DFT results

| Compound | Symmetry | Case | Functional | Remark | Result | expt. |
|---|---|---|---|---|---|---|
| NaCl-type SnSe(001) slab | - | t$_{film}$ = 9.0 Å | BLYP | - | ionization energy 3.91 eV | SnSe (orthorhombic (GeS-type, Pnma)): ionisation energy 4.92 eV ((100) face, XPS secondary cut-off) |
| Cd$_3$Hg$_2$SeTe$_4$ | I$\bar{4}$m2 | - | DFT (PBEsol) | - | volume 32.6 Å³ per atom | - |
| Na$_2$SiO$_3$ | Cmc2$_1$ | neutral missing oxygen atom (VO) (4-fold site), 36-atom host supercell | DFT (PBEsol) | - | mean outward shift of the defect site's first shell of neighbours -0.224 Å; largest shift of a host atom 0.308 Å | - |
| YSc$_3$In$_2$P$_3$N$_3$ | C2/m | - | MACE-MPA-0 (machine-learned potential) | - | formation energy -0.82 eV per atom | - |
| CaCl2-type CaBr$_2$ | Pnnm | - | DFT (PBEsol) | - | volume 32.0 Å³ per atom | volume 32.74 Å³/atom (diffraction) |
| zirconium oxide (ZrO$_2$) | P4$_2$/nmc | (100) surface plane, t$_{film}$ = 5.4 Å | PBE0@PBE | - | calculated smallest direct gap 5.281 eV | ZrO2 (tetragonal, P42/nmc): smallest direct gap 5.87 eV (film, nanostructure, 5 nm layers in Al2O3 nanolaminate, Al2O3 absorption subtracted, optical transmission and reflection) |
| yttrium fluoride (YF$_3$) | Pm$\bar{3}$m | indium substituting for yttrium (InY), site fraction 1/8 | PBE0@PBE | - | calculated widest gap near the Fermi level 9.180 eV; calculated gap between filled and empty levels 9.180 eV | - |
| Ag2S | P43212 | - | r²SCAN+SOC | doubtful: it includes the strain energy of another functional's geometry | formation energy -0.12 eV per atom | Ag2S (P21/c): formation enthalpy -7.6 kcal/mol (298 K) |
| Ga2AlPAs2 | I-4m2 | Hg substituting for Al, 1 in 5 | r2SCAN meta-GGA | doubtful: it includes the strain energy of another functional's geometry | substitution energy 2.41 eV | - |
| AuCu$_2$AsSe$_4$ | P$\bar{4}$2m | - | PET-OMat-S (machine-learned potential) | - | volume 23.6 Å³ per atom | - |
| Pt3Cd | Pm-3m | Pb substituting for Cd, 1 in 8 | DFT (PBEsol) | - | substitution energy 0.39 eV | - |
| rock-salt CaSe(001) slab | Fm$\bar{3}$m | t$_{film}$ = 14.7 Å | HSE06@PBE | - | ionization energy 5.34 eV | - |
| molybdenum arsenide (MoAs$_2$) | I4/mmm | (100) surface plane, t$_{film}$ = 5.0 Å | DFT (PBEsol) | - | work function 4.28 eV | - |
| CuInSe2 | Pmn21 | - | DFT (PBE) | - | lattice constant a 4.192 Å; lattice constant b 8.368 Å; lattice constant c 5.843 Å; density 5.449 g/cm³; mean distance to the nearest neighbour 2.489 Å; shortest distance between two atoms 2.428 Å | CuInSe2 (chalcopyrite, I-42d): density 5.77 g/cm³ |
| rutile TiO2 | P42/mnm | (100) surface, 11.6 Å film | DFT-LDA | - | calculated band gap 1.98 eV | bulk TiO2 (rutile, P42/mnm): band gap 3.0 eV (direct) |
| In$_3$P$_2$As | I$\bar{4}$m2 | - | r2SCAN meta-GGA | - | calculated widest gap near the Fermi level 0.493 eV; calculated gap between filled and empty levels 0.493 eV | - |
| MgCd4HgSe4S2 | Cm | - | AM05 | - | formation energy -0.64 eV per atom | - |
| TiNbCo$_4$ intermetallic | F$\bar{4}$3m | neutral titanium-on-niobium antisite (TiNb), 24-atom host supercell | DFT (PBEsol) | doubtful | net spin moment of the cell 3.416 μB | - |
| Zr$_3$N$_2$O$_3$ | Cmc2$_1$ | carbon substituting for nitrogen (CN) (4-fold site), x_C = 25% | DFT (PBE) | - | net spin moment of the cell 1 μB; largest spin moment on one atom 0.338 μB | - |
| thallium indium phosphide (TlIn$_2$P$_3$) | P3m1 | - | MACE-MPA-0 (machine-learned potential) | - | formation energy -0.09 eV per atom | - |
| niobium tungsten silicide (NbWSi$_4$) | C2/m | (100) surface plane, t$_{film}$ = 12.0 Å | DFT-LDA | doubtful: it includes the strain energy of another functional's geometry | surface energy 2.38 J/m² | - |
| Sc2AlN3 | C2/m | neutral H interstitial, 36-atom cell, from the pure elements | DFT-LDA | doubtful | formation energy 0.69 eV | - |
| anatase-type SnO$_2$(110) slab | - | t$_{film}$ = 4.3 Å | DFT (PBE) | - | ionization energy 6.12 eV | SnO2 (P42/mnm): ionisation energy 7.9 eV (valence band maximum relative to vacuum) |
| MgSiO$_3$ | C2/m | neutral missing oxygen atom (VO) (next to 1 Mg and 2 Si), 30-atom host supercell | HSE06@PBE | - | calculated widest gap near the Fermi level 3.401 eV; calculated gap between filled and empty levels 3.401 eV | undoped MgSiO3 (enstatite, Pbca): band gap 8.8 eV (300 K, normal-incidence specular reflectance) |